{"compound": "YNi2Cu4", "space_group": "I4/mmm, no. 139", "method": "PBEsol", "V/N [Å^3/atom]": 13}
{"compound": "SrPbS2", "space_group": "R-3m", "method": "vdW-DF2", "V/N [Å^3/atom]": 29}
{"compound": "GdScCu2O2Te2", "space_group": "P4mm, no. 99", "method": "r²SCAN", "V/N [Å^3/atom]": 18}
{"compound": "RuIr2Si2", "space_group": "P-3m1, no. 164", "method": "PET-MAD-S 1.6 (machine-learned potential)", "V/N [Å^3/atom]": 14}
{"compound": "Pt8NiPd", "space_group": "P4/m", "method": "HSEsol", "remark": "doubtful", "V/N [Å^3/atom]": 15}
{"compound": "GeSi7", "space_group": "Cmm2", "method": "r²SCAN", "V/N [Å^3/atom]": 22}
{"compound": "GaPOS3", "space_group": "P1", "system": "+1.2% uniaxial strain along [001]", "method": "r2SCAN+rVV10", "V/N [Å^3/atom]": 21}
{"compound": "Cs3AuC4N4", "space_group": "R3c, no. 161", "method": "HISS+SOC", "V/N [Å^3/atom]": 26}
{"compound": "W2NiAl3", "space_group": "R-3m", "system": "-3% uniaxial strain along [0001]", "method": "PBEsol", "V/N [Å^3/atom]": 13}
{"compound": "ScMoN3", "space_group": "Ama2", "system": "+1.5% biaxial strain in the (100) plane", "method": "r²SCAN", "V/N [Å^3/atom]": 13}
{"compound": "Au (gold)", "space_group": "Fm-3m, no. 225", "system": "(111) biaxial strain, ε = -3%", "method": "SevenNet-0 (machine-learned potential)", "V/N [Å^3/atom]": 18, "observed": "unstrained Au (Fm-3m): volume = 16.88 Å³/atom (293 K, diffraction)"}
{"compound": "Sr2AuBiO6", "space_group": "C2/m, no. 12", "method": "MACE-MPA-0 (machine-learned potential)", "V/N [Å^3/atom]": 16}
{"compound": "CdSe (cadmium selenide)", "space_group": "P21/m, no. 11", "system": "at a pressure of 1.5 GPa", "method": "r²SCAN", "V/N [Å^3/atom]": 28, "observed": "CdSe (P63mc) at ambient pressure: volume = 28.05 Å³/atom (diffraction)"}
{"compound": "AgReO4", "space_group": "I-4", "method": "PBEsol", "V/N [Å^3/atom]": 30, "observed": "AgReO4 (I41/a): volume = 14.18 Å³/atom (297 K, diffraction)"}
{"compound": "Ti2Zr4B3C", "space_group": "C2, no. 5", "method": "r2SCAN+SOC", "V/N [Å^3/atom]": 15}
{"compound": "HfZrRu2As2", "space_group": "P-4m2", "method": "SCAN+rVV10", "V/N [Å^3/atom]": 18}